{"compound": "monoclinic WO3", "space_group": "P21/c, no. 14", "system": "gap: own, wavelength: 589, thickness: 500", "method": "r²SCAN with independent particles and r²SCANh's gap, at long wavelengths", "independent-particle refractive index in the long-wavelength limit": 2.28, "static birefringence Δn (IPA)": 0.146, "experiment": "WO3 (amorphous): refractive index 2.5 (film, at 500 nm, effective index, CVD at 200 C on Si(111), as-deposited, possibly off-stoichiometric, ellipsometry)"}
{"compound": "RuRh8", "space_group": "I4/mmm", "system": "(100) surface", "method": "DFT-r2SCAN", "work function [eV]": 4.44}
{"compound": "kesterite Cu2ZnGeS4", "method": "strained cells' stresses (r²SCAN+rVV10)", "longitudinal modulus used as AMSET input [GPa]": 136}
{"compound": "chalcopyrite MgSiP2", "space_group": "I-42d", "method": "DD-r²SCANH", "theoretical electronic band gap [eV]": 2.23, "experiment": "band gap 2.34 eV (chalcopyrite, UV-vis-NIR transmittance)"}
{"compound": "orthorhombic Ti5Nb2O14", "space_group": "Cmmm, no. 65", "method": "HSEsol", "remark": "the magnetic order is undecided", "total magnetic moment per atom [μ_B/atom]": 0.00}
{"compound": "orthorhombic CuPS", "space_group": "Pnma, no. 62", "method": "DFT-HSE06", "theoretical electronic band gap [eV]": 0.57}
{"compound": "Y6RhS5", "space_group": "C2/m", "method": "DFT-r2SCAN", "total magnetic moment per atom [μ_B/atom]": 0.00}
{"compound": "hexagonal TaN", "space_group": "P-62m, no. 189", "method": "DFT-r2SCAN", "percentage of the positive CTE contribution offset by negative-Grüneisen modes at 300 K (r2SCAN) [%]": 0.00, "mean linear thermal expansion coefficient at 300 K within the full quasi-harmonic approximation (r2SCAN) [10⁻⁶/K]": 4.2, "experiment": "linear thermal expansion coefficient 3.2 10⁻⁶/K (ε, hexagonal)"}
{"compound": "trigonal AlSiCN", "space_group": "P3m1, no. 156", "method": "a photodiode's simulation (drift-diffusion, with HSE06's gap and AMSET on r²SCAN's bands)", "η × f_3dB [GHz]": 0.00, "quantum efficiency under 405 nm illumination [%]": 0.00}
{"compound": "Na2Zn2Si2O7", "space_group": "Ama2", "method": "TASK", "theoretical electronic band gap [eV]": 5.63}
{"compound": "orthorhombic Zn2VO4", "space_group": "Imma, no. 74", "method": "r²SCAN+rVV10", "total magnetic moment per atom [μ_B/atom]": 0.00}
{"compound": "orthorhombic HoFeCo", "space_group": "Imma, no. 74", "system": "(2 1 1) face", "method": "DFT-r2SCAN", "surface energy per unit area [J m-2]": 1.68}
{"compound": "monoclinic In6Se7", "space_group": "P21/m, no. 11", "method": "HSEsol", "total magnetic moment per atom [μ_B/atom]": 0.00}
{"compound": "monoclinic CuMgInTe3", "space_group": "Cm, no. 8", "system": "(5 1 -2) face", "method": "DFT-r2SCAN", "surface energy per unit area [J m-2]": 0.36}
{"compound": "cubic CuBC4N4", "space_group": "P-43m, no. 215", "method": "r²SCAN+rVV10", "total magnetic moment per atom [μ_B/atom]": 0.00}
{"compound": "triclinic Sc2Zr5O13", "space_group": "P1, no. 1", "method": "DFT-r2SCAN", "V/N [Å³ per atom]": 11.5}
{"compound": "ScFe3Si2", "space_group": "Pmmn", "system": "(100) surface", "method": "DFT-r2SCAN", "surface energy per unit area [J m-2]": 2.23}
{"compound": "trigonal InGaSeS", "space_group": "P-3m1, no. 164", "system": "(0001) face", "method": "r²SCAN+rVV10", "VBM depth below vacuum [eV]": 5.81}
{"compound": "tetragonal Na2InBi5", "space_group": "I4/mmm, no. 139", "method": "DFT-r2SCAN", "hyperbolic bandwidth [eV]": 0.00, "C*": 1, "lightness L*": 90, "color coordinate a*": 0.00, "b*": 1, "plasma energy (minimum over polarisation directions) [eV]": 5.22}
{"compound": "Sr2Ta2O7", "space_group": "Cmcm", "method": "DFT-r2SCAN", "optical permittivity ε_opt": 4.12, "lowest zone-center optical phonon frequency [cm-1]": -15, "highest Γ-point phonon frequency including LO–TO splitting [cm-1]": 880}
{"compound": "rhombohedral TiCrC2", "space_group": "R-3m, no. 166", "method": "DFT-r2SCAN", "remark": "the magnetic order is undecided", "maximum local magnetic moment [Bohr magnetons]": 1.77, "saturation magnetization [T]": 0.55, "abs((N_↑ − N_↓)/(N_↑ + N_↓)) at EF [%]": 71, "energy gain of the FM state over the most stable alternative spin configuration [meV per magnetic atom]": 1}
{"compound": "monoclinic Si(NH2)2F2", "space_group": "C2/m, no. 12", "method": "r²SCAN+D4", "theoretical density [g/cc]": 2.42, "energy relative to the most stable decomposition products [meV per atom]": -3}
{"compound": "Na5AsSe4Br2", "space_group": "Amm2", "system": "gap: G0W0, wavelength: 589, thickness: 500", "method": "G0W0@r²SCAN", "theoretical Eg (G0W0, target gap for shifting the spectrum) [eV]": 3.14}
{"compound": "Al2Te5", "space_group": "C2/m", "system": "(10-1) surface", "method": "r²SCAN+rVV10", "surface energy per unit area [J m-2]": 0.20}
{"compound": "hexagonal SrZn5", "space_group": "P6/mmm, no. 191", "method": "r²SCAN with the coupling to phonons", "linear specific heat coefficient at the r2SCAN level [mJ/(mol K²)]": 7.12}
{"compound": "Ca2CdAs2", "space_group": "Cmc21", "method": "ensemble Monte Carlo (on r²SCAN's valleys corrected by HSE06)", "v_drift (electrons, F = 100 kV/cm) [10⁷ cm/s]": 0.84}
{"compound": "rhombohedral Cd5SeS4", "space_group": "R3m, no. 160", "method": "derived from AMSET without the carriers' screening of phonons (r²SCAN's bands fitted to HSE06's, with spin-orbit coupling), and from the phonons' Boltzmann equation (r²SCAN+rVV10)", "ZT_max (n-type, T = 600 K, κph scaled from 300 K)": 0.083}
{"compound": "NaGdTi2O6", "space_group": "Pmn21", "method": "r²SCAN+U", "E_f [eV per atom]": -3.30}
{"compound": "tetragonal ScFeC2", "space_group": "P4/nmm, no. 129", "method": "DFT-r2SCAN", "E_f [eV per atom]": -0.29}
{"compound": "hexagonal ScAlSi", "space_group": "P-62m, no. 189", "method": "r²SCAN, with independent particles", "Im(ñ) of the film at 193 nm": 2.46, "real part of the film's complex refractive index at 193 nm": 1.23, "film thickness required to reach an optical density of 3 at 193 nm [nm]": 45}
{"compound": "triclinic MgGaF5", "space_group": "P-1, no. 2", "method": "r²SCAN0", "optical permittivity ε_opt": 1.95, "lowest zone-center optical phonon frequency [cm-1]": -162, "highest Γ-point phonon frequency including LO–TO splitting [cm-1]": 765}
{"compound": "tetragonal Hf2Ga", "space_group": "I4/mcm, no. 140", "system": "(1 1 2) face", "method": "DFT-r2SCAN", "work function [eV]": 3.65}